{"formula": "ReMoSe4", "sg": "P-6m2, No. 187", "xc": "LDA", "average DOS within approximately ±0.2 eV of the Fermi level [states/eV per atom]": 0.634, "largest atomic spin magnetic moment [μB]": 0.030}
{"formula": "K4HgP2", "sg": "R-3m, No. 166", "xc": "rev-vdW-DF2", "cell volume per atom [Å^3/atom]": 35, "experiment": "volume 35.78 Å³/atom (diffraction)"}
{"formula": "MgSnZn2O4", "sg": "C2/m, No. 12", "case": "12 GPa", "xc": "r²SCAN", "cell volume per atom [Å^3/atom]": 11}
{"formula": "NbWMo2S5Se3", "case": "atomically thin sheet, isotropic in-plane strain of +1%", "xc": "GFN1-xTB (tight binding)", "average DOS within approximately ±0.2 eV of the Fermi level [states/eV per atom]": 0.582, "strain energy E_s [meV atom⁻¹]": 1.726, "mean normal membrane stress (tension positive) [N/m]": 0.924}